LaIrPdSb2 (P4/nmm), -3% uniaxial strain along [001]; r2SCAN meta-GGA; cell volume per atom: 22.3 Å³/atom
montroydite (mercury oxide); rev-vdW-DF2 (remark: doubtful); cell volume per atom: 16.7 Å³/atom; vs experimental value: volume 16.07 Å³/atom (diffraction)
Sr3Al2Ge2 (Immm); GGA-PBEsol; cell volume per atom: 27.5 Å³/atom
ZnPb3Se2Te2 (R3m); GFN1-xTB (tight binding); cell volume per atom: 27.0 Å³/atom
Fe3Pt2Co3 (P-4m2); GGA-PBEsol; cell volume per atom: 12.1 Å³/atom
Ga2Al2AsSb3 (Fmm2); GGA-PBEsol; cell volume per atom: 27.3 Å³/atom
Co4AgPd (P4/mmm); PET-OMat-S (machine-learned potential); cell volume per atom: 12.8 Å³/atom
C20H20F6O4PS12 (P-1); vdW-DF2; cell volume per atom: 12.5 Å³/atom; vs experimental value: volume 12.20 Å³/atom (293 K, diffraction)